First-principles data

ZrTi2N3 (Immm)
functional: PBE
remark: doubtful: it includes the strain energy of another functional's geometry
formation energy: -1.73 eV per atom

As2SnTe2Ti (Imm2)
functional: PET-OMAD-S (machine-learned potential)
formation energy: -0.31 eV per atom

CaO3Zr (Imma)
functional: PBE
formation energy: -3.31 eV per atom
experiment: CaO3Zr (Pnma): formation enthalpy = -1776 kJ/mol (powder, 298.15 K, hydrofluoric acid solution calorimetry)

Lu2Si2O7 (C2/m)
functional: PBEsol
formation energy: -3.27 eV per atom